Formula & Space group & System & observed & Theory & Remark & Result \\
\hline
amorphous mixed oxide of indium, gallium and zinc in the atomic proportions 1:3:6 & - & O atom (bonded to 1 In, 1 Ga and 2 Zn; to 1 In, 1 Ga and 1 Zn without the defect; 3.00 Å from the defect) at an O vacancy holding one H (charge -1; as H on metal; the missing O was bonded to 2 In, 1 Ga and 1 Zn; nearest metals In at 2.0 Å, Zn at 2.0 Å, Ga at 2.5 Å, In at 2.6 Å and Zn at 3.1 Å) & - & HSE06 on r2SCAN geometries & such values missed their lab check; a learned potential made the glass; the structure isn't a minimum in HSE06; metals trap two of the electrons, and in HSE06 such forms are almost never as stable as charge +1; includes a lasting rearrangement of the glass & ¹⁷O QCC (C_Q) 2.99 MHz \\
a-InGaZnO (In:Ga:Zn = 2:2:1) with one O atom replaced by N & - & O site, d(O–Ga) = 1.83, 1.99 Å and d(O–In) = 2.14 Å in the pristine structure, E$_F$ = E$_{CBM}$, chemical potentials from ½N$_2$ and ½O$_2$ & - & HSE06 & a learned potential made the glass; not checked against measurements, and a related check on crystals missed; a single hole may be bound too weakly; one site in one model & energy of formation for charge state 0 4.52 eV \\
single gas-phase pair of neutral Sr and Pb atoms & - & lowest-energy electronic solution found, vs. two non-interacting atoms & - & scalar-relativistic ωB97M-V & not checked against measurements & two-body interaction energy at 0.8 Å separation 721.2 eV; two-body interaction energy at 0.9 Å separation 447.2 eV; two-body interaction energy at 1 Å separation 285.4 eV \\
wurtzite BeO & - & $\mathrm{Ge_{Be}}$ defect, charge state +2 & - & HSE06 & - & minimum principal value of the onsite force-constant tensor Φ$_{ii}$ of the germanium atom 39.7 eV/Å²; intermediate principal value of the onsite force-constant tensor Φ$_{ii}$ of the germanium atom 45.7 eV/Å²; on-site force constant of Ge along the stiffest direction 45.7 eV/Å² \\
Ru(0001) (clean surface) & - & surface Ru atom (bonded to 9 Ru, and to 2 C and Pt of the adsorbate; 0.2 Å above the adsorbate-free surface's top heavy atom) beside intact adsorbed Pt(MeCp)Me3, surface coverage 0.99 nm⁻² & - & r2SCAN on r2SCAN+rVV10 geometries & partly dissociated, with a bond stretched by over 18%; at best metastable, as a reacted form is lower & Bader charge on Ru in the ground state 0.12 e; Bader charge on core-ionised Ru, counting the hole's positive charge -0.17 e \\
gas-phase ion-pair formation e⁻ + MgCpH → MgCp⁺ + H⁻ + e⁻ & - & - & - & CCSD(T)//ωB97X-D3(BJ) & not checked against measurements & thermochemical threshold E$_{th}$(0 K) 8.87 eV \\
N on O's site in a stack of amorphous HfO2 between TaN(001) electrodes & - & 2.1 Å from the electrode's outer plane at interface 1, at a site bonded to 3 Hf + 1 Ta, 8.0×10¹³ per cm² & - & r2SCAN & one site in one model; only its sign was checked against measurements & electron Schottky barrier shift (positive if the effective work function rises) 0.12 eV \\
TaCl$_3$I⁻ formation by electron attachment to gas-phase TaCl$_4$I with loss of a neutral chlorine atom & - & - & - & r2SCAN-D4//ωB97X-D3(BJ) & not checked against measurements & thermochemical threshold E$_{th}$(0 K) 1.81 eV \\
InGaZnO$_4$ in the amorphous state & - & Ga atom (bonded to 4 O at 1.84 to 1.87 Å), sample 1, generated by quenching, no defect introduced & - & LAK on r2SCAN geometries & such values missed their lab check; a learned potential made the glass & ⁷¹Ga NMR quadrupolar coupling parameter C_Q -8.0 MHz \\
alpha-Ga$_2$O$_3$ & R-3c & $\mathrm{Pt_{Ga}}$ defect & - & r2SCAN & this charge state isn't settled & Bader charge on Pt for defect charge state q = +3 1.91 e \\
antipolar orthorhombic (Pbca) ZrO2 with Mg on 3.12% of the cation sites and compensating vacancies on 1.56% of the O sites & - & clamped to the polar phase's (001) plane at +2% biaxial strain, in its own lowest orientation, one quasi-random Zr31MgO63 cell & - & r2SCAN+rVV10 & not checked against measurements & pseudocubic lattice parameter, shortest axis 4.955 Å; intermediate pseudocubic lattice constant 5.160 Å; long-axis lattice parameter of the pseudocubic cell 5.367 Å \\
amorphous Ga-Zn-O with Ga:Zn = 2:1 & - & Ga atom (neighbours O at 1.86, 1.97, 1.99 and 1.99 Å; H at 1.62 Å; nearest metal Ga at 2.69 Å; 1.62 Å from the defect) at an O vacancy holding one H (charge -1; as H on metal; the missing O was bonded to 3 Ga; nearest metals Ga at 1.8 Å, Ga at 2.4 Å, Ga at 2.5 Å, Ga at 2.6 Å and Zn at 3.0 Å) & - & r2SCAN ΔSCF & not checked against measurements; a learned potential made the glass; metals trap two of the electrons, and in HSE06 such forms are almost never as stable as charge +1; without the cell's charged background, about 0.2 eV higher per unit of positive charge & Ga 2p core-level binding energy shift relative to the Ga average in the defect-free film -0.83 eV \\
*CH$_3$NC → *CH$_2$NC + *H over Mo(111) & - & - & - & rev-vdW-DF2 & - & transition-state C–H bond length for the bond being broken 1.49 Å; ν‡ (magnitude of the imaginary frequency, fixed slab) 1011 cm-1; q$_{Bader}$(ads) at the TS -1.50 e; ZPE correction to the forward barrier -0.15 eV \\
16-formula-unit anatase TiO$_2$ cell containing 1 Ta_Ti and 1 N_O & - & lowest-energy configuration found, zero stress, space group Pm & - & r2SCAN+rVV10 & not checked against measurements & calculated electronic band gap 2.12 eV \\
transformation of HF plus SiF(SiH$_3$)$_3$ into SiF$_2$(SiH$_3$)$_2$ plus SiH$_4$ under aqueous conditions & - & undissociated species, c = 1 mol/L, pure H2O as implicit solvent only & - & DLPNO-CCSD(T)/CBS//B3LYP-D4 plus ωB97M-V/SMD solvation & checked against only a few measurements; the continuum hydrates HF too weakly & ΔG$_{rxn}$ at 25 °C -124.0 kJ mol⁻¹ \\
Cu self-diffusion along the coincidence interface of Cu(111) with N-terminated TiN(111) & - & 4:3 coincidence cell, rotation angle 30°, TiN strained by -2.4% and -2.4% & - & r2SCAN & this method missed its lab check; an idealized interface; may depend on the cell's width & migration activation energy of Cu monovacancies along [-101] 0.48 eV; migration activation energy of Cu monovacancies along [1-21] 0.48 eV; Cu self-interstitial E$_m$ ∥ [-101] 0.08 eV; Cu self-interstitial E$_m$ ∥ [1-21] 0.08 eV \\
TiHCl + Cl⁻ channel of DEA to gaseous TiHCl$_2$ & - & - & - & B2GP-PLYP-D3(BJ)//ωB97X-D3(BJ) & not checked against measurements & thermochemical threshold E$_{th}$(0 K) 1.15 eV \\
gaseous SnCl2I⁺ & - & cation of: dichloroiodotin & - & ωB97M-V//ωB97X-D3(BJ) & - & ground-state multiplicity 1 \\
NiSi & Pmmn & axes a < b < c & a = 3.027 Å (powder XRD, on the paper's own axes) & PBEsol & - & unit cell dimension a 2.951 Å; b lattice parameter 3.276 Å; unit-cell parameter c 4.674 Å \\
Ni5/MoS$_2$ monolayer, freestanding, with 1 in 16 top S atoms vacant & - & adsorption only, no surface reaction & - & PBEsol & the same calculation in r2SCAN+rVV10 missed its lab check; rests on an intact structure that is metastable against reacting with the surface & energy of the heaped or upright form less the flat-lying form 0.72 eV \\
elementary step CH$_2$NH* + * → CH$_2$* + NH* on Al-terminated Al$_3$Ta(110) & - & - & - & r2SCAN+rVV10//rev-vdW-DF2 & the same calculation in rev-vdW-DF2 missed its lab check & activation energy from the adsorbed reactant 0.94 eV; E$_{TS}$ relative to the gas-phase reactant -0.74 eV \\
interstitial H at the Σ3 (112)[1-10] symmetric tilt grain boundary in L12 Al3Sc & - & GB solute coverage = 0.61 atoms nm⁻² & - & RPBE & not checked against measurements & segregation energy from the same sort of site in bulk Al$_3$Sc (negative if bound) at the most stable site -0.68 eV \\
amorphous SiO$_2$ after drying, with exposed, strained Si and a free OH coverage of 1.4 per nm² & - & reaction O-H* + SiMe3(NMe2) → O-SiMe3* + HNMe2 (SiMe3(NMe2) = (dimethylamino)trimethylsilane), slab cell with a surface area of 1.45 nm² & - & r2SCAN+rVV10 & this method missed its lab check on barriers; one patch of a glass that a learned potential made; the slab has a lower form & energy barrier with respect to the adsorbed state 1.43 eV; TS energy relative to separated reactants -0.43 eV \\
cleavage of the Si(OH)$_2$–O bond in gas-phase SiO(OH)$_2$ & - & - & - & B2GP-PLYP-D3(BJ)//ωB97X-D3(BJ) & not checked against measurements & BDE at 0 K 5.72 eV \\